With PET-OMat-S (machine-learned potential), we obtain for Ga₄Co₃Mn [P4/mmm] (remark: without LO-TO splitting) a highest optical phonon frequency at Γ of 248 cm-1. With r²SCAN, we obtain for MnV4Co2Pd [I4/mmm] (remark: doubtful; without LO-TO splitting) a highest optical phonon frequency at Γ of 307 cm-1. With MACE-MPA-0 (machine-learned potential), we obtain for Bi₂BaO₄ [Cmcm] (remark: without LO-TO splitting) a highest optical phonon frequency at Γ of 481 cm-1. Calculations on SnMgTe₂ [P4/nmm] with SOGGA (remark: without LO-TO splitting) yield a highest optical phonon frequency at Γ of 239 cm-1. Calculations on titanium monosilicide [Cmmm] (uniaxial [001] strain of +1.5%) with PBEsol (remark: without LO-TO splitting) yield a highest optical phonon frequency at Γ of 353 cm-1. Calculations on WTiK₂N₄ [I-4] with MACE-MPA-0 (machine-learned potential) (remark: without LO-TO splitting) yield a highest optical phonon frequency at Γ of 986 cm-1. With PBEsol+D3(BJ)-ATM, we obtain for carbon dioxide [P4₂/mnm] (remark: without LO-TO splitting) a highest optical phonon frequency at Γ of 2343 cm-1. As measured, CO2 (alpha-CO2 (cubic), Pa-3) has a highest zone-centre phonon of 2344 cm⁻¹ (film, 65 K, infrared transmission spectroscopy). Calculations on Tl₂SCl₄Br₂ [I4/mmm] with LDA (remark: without LO-TO splitting) yield a highest optical phonon frequency at Γ of 349 cm-1.